Calculated properties

## Nb3Ti5C8 in R3m, B substituting for C (site 2 of 8), 12.5% B
r²SCAN results
cell parameter a: 3.117 angstrom
unit-cell edge length c: 61.10 angstrom
mean distance between the dopant and its 6 nearest neighbours: 2.253 angstrom
ΔV/V (per-atom volumes): 1.280 %

## Heusler MnNi$_2$Sb, neutral V$_\text{Sb}$, 32-atom host supercell
GGA-PBEsol results
average DOS within approximately ±0.4 eV of the Fermi level: 0.633 states/eV per atom
spin polarisation near the Fermi level: -14.19 %
highest spin moment of any atom: 3.671 μB

## FeIr$_2$(100) in C2/m, 14.0 Å thin film
PBEsol+DMFT results
remark: not the ground state
long-time d-shell moment in the paramagnet (maximum over sites): 1.513 μB
largest equal-time local magnetic moment of any d shell: 2.275 μB
mass enhancement factor: 2.142

## Ca$_2$Ir$_3$PtSi$_4$ in C222, Al$_\text{Si}$ (site 2 of 3), 1/12 substitution
r2SCAN+SOC results
average DOS within approximately ±0.4 eV of the Fermi level: 0.423 states/eV per atom

## Hf5TiN6 in R32, neutral B interstitial, 48-atom cell
vdW-DF2 results
average DOS within approximately ±0.4 eV of the Fermi level: 0.296 states/eV per atom

## Cd$_3$Zn$_3$S$_5$Se in P1, Li$_\text{Zn}$ (site 1 of 3), 1/6 substitution
LDA results
remark: doubtful: it includes the strain energy of another functional's geometry
energy of substitution: -0.09 eV

## Rh$_2$Pd$_7$(10$\bar{1}$0) in P$\bar{3}$1m, 8.2 Å thin film
HSE results
average DOS within approximately ±0.2 eV of the Fermi level: 1.001 states/eV per atom

## CsCaHF2 in P4/mmm, Bi substituting for Ca, 1 in 6
SevenNet-l3i5 (machine-learned potential) results
energy of substitution: 5.58 eV

## NbW$_4$(110) in C2/m, 12.7 Å thin film
GGA-PBEsol results
workfunction: 4.52 eV

## ordered NaBr$_{0.2}$I$_{0.8}$(100) in I4/mmm, 9.0 Å thin film
HSE results
VBM depth below vacuum: 6.29 eV

## rhombohedral tetraaluminium tricarbide, Cu$_\text{Al}$ (site 2 of 2), 1/16 substitution
LDA results
remark: doubtful: it includes the strain energy of another functional's geometry
energy of substitution: 3.09 eV

## NaLiCuAs in Ama2
HSE results
remark: doubtful: it includes the strain energy of another functional's geometry
formation energy: -0.49 eV atom⁻¹

## Ga$_2$Si$_2$O$_7$ in C2/m
SevenNet-l3i5 (machine-learned potential) results
maximum zone-centre vibrational frequency of the computational cell: 1191 1/cm

## BaSr$_4$Ca$_8$ in C2/m
HSE12 results
average DOS within approximately ±0.4 eV of the Fermi level: 0.885 states/eV per atom

## lithium magnesium nitride(110) in F$\bar{4}$3m, 3.5 Å thin film
sX-LDA results
calculated direct gap E$_g$,dir: 1.717 eV
experimental value: bulk LiMgN (alloy, Fm-3m): band gap = 3.2 eV (photoacoustic spectroscopy)

## CaMg$_{14}$Zr in P$\bar{6}$m2, neutral Ca$_\text{Mg}$ (next to 2 Ca and 10 Mg), 32-atom supercell, elemental reference states
rSCAN results
remark: doubtful: it includes the strain energy of another functional's geometry
formation enthalpy: 0.48 eV

## CsNaZnS$_2$(001) in C2/c, 8.2 Å thin film
mTASK results
VBM depth below vacuum: 4.23 eV

## Nb$_3$Ir$_4$Zn(110) in P4/mmm, 8.1 Å thin film
HSE12 results
workfunction: 4.61 eV

## laitakarite (Bi$_4$Se$_3$)
r2SCAN+D3(BJ) results
cell parameter a: 4.272 angstrom
unit-cell edge length c: 40.65 angstrom
experimental value: a = 4.27, c = 39.97 Å (laitakarite type)

## Ta2Mo in I4/mmm, neutral Mo vacancy, 27-atom cell
HSE results
average DOS within approximately ±0.4 eV of the Fermi level: 0.745 states/eV per atom

## MgV2O5 in Cmcm
GGA-PBEsol results
magnetic moment: 0.25 Bohr magnetons per atom

## SrVZnF$_6$ in P312, neutral native vanadium interstitial, 27-atom supercell, elemental reference states
BLYP results
remark: doubtful: it includes the strain energy of another functional's geometry
formation enthalpy: 2.56 eV

## BiCrF$_6$ in R$\bar{3}$, neutral Cr$_\text{i}$, 32-atom host supercell
r²SCAN results
M$_{tot}$ per cell: 18 μB
highest spin moment of any atom: 3.294 μB

## GdPd$_2$Si$_2$ in Fmmm
r²SCAN results
compression modulus: 139 GPa

## YPdBi$_2$(100) in P4/nmm, 9.2 Å thin film
BLYP results
remark: doubtful: it includes the strain energy of another functional's geometry
γ$_{surf}$: 0.31 J m⁻²

## Mg$_2$Si$_2$P$_3$As in C2, Sb$_\text{P}$ (site 2 of 2), 1/12 substitution
AM05 results
remark: doubtful: it includes the strain energy of another functional's geometry
energy of substitution: 1.02 eV

## YZr$_3$N$_4$ in Pm$\bar{3}$m, Ta$_\text{Zr}$, 1/12 substitution
r2SCAN+SOC results
average DOS within approximately ±0.4 eV of the Fermi level: 0.299 states/eV per atom

## silver(I) tricyanomethanide in Ima2, Pt$_\text{Ag}$, 1/6 substitution
r2SCAN+D3(BJ)-ATM results
M$_{tot}$ per cell: 1 μB
highest spin moment of any atom: 0.391 μB

## Mg$_2$ZnS$_2$Te in Cmc2$_1$
GGA-PBEsol results
compression modulus: 55 GPa

## Fe4Co in P-3m1, (10-10) surface, 6.3 Å film
HSE results
remark: doubtful
workfunction: 4.62 eV

## SrPt3Si2 in P63/mmc, neutral Sr vacancy, 36-atom cell, from the pure elements
r2SCAN+rVV10 results
remark: doubtful: it includes the strain energy of another functional's geometry
formation enthalpy: 4.39 eV

## Sc2Ni2Si in C2/c, (010) surface, 5.0 Å film
GGA-PBEsol results
γ$_{surf}$: 1.86 J m⁻²